Calculated properties

compound  space group  method  volume [A^3/atom]  experiment
CaMgMn<sub>3</sub>O<sub>8</sub>  Cm  MACE-MPA-0 (machine-learned potential)  11  -
ordered CdSe<sub>0.75</sub>S<sub>0.25</sub>  Cm  GGA-PBE  29  -
CaCl2  Fm-3m  LDA  23  CaCl2 (Pnnm): volume = 28.09 Å³/atom (diffraction)
ordered Ta<sub>0.25</sub>Nb<sub>0.75</sub>  Fm-3m  PET-OMAD-S (machine-learned potential)  18  -
AgInCl4  P-1, #2  PET-OMat-S+D3(BJ) (machine-learned potential)  25  -
CdBiS<sub>2</sub>Br  C2/m  r²SCAN  25  volume = 24.94 Å³/atom (293 K, diffraction)
SnSi2  Cm  GGA-PBEsol  24  -
elpasolite Rb<sub>2</sub>NaCoF<sub>6</sub>  -  r²SCAN  15  -
ordered Sn<sub>0.5</sub>Si<sub>0.5</sub>  Imm2  GFN1-xTB (tight binding)  27  -
Zr2Se3Te  Cm  PBE+D3(BJ)  26  -
rock-salt calcium selenide  Fm-3m  MACE-MPA-0 (machine-learned potential)  27  -
W<sub>2</sub>MoPtTe<sub>8</sub>  Pm  r2SCAN+D3(BJ)  26  -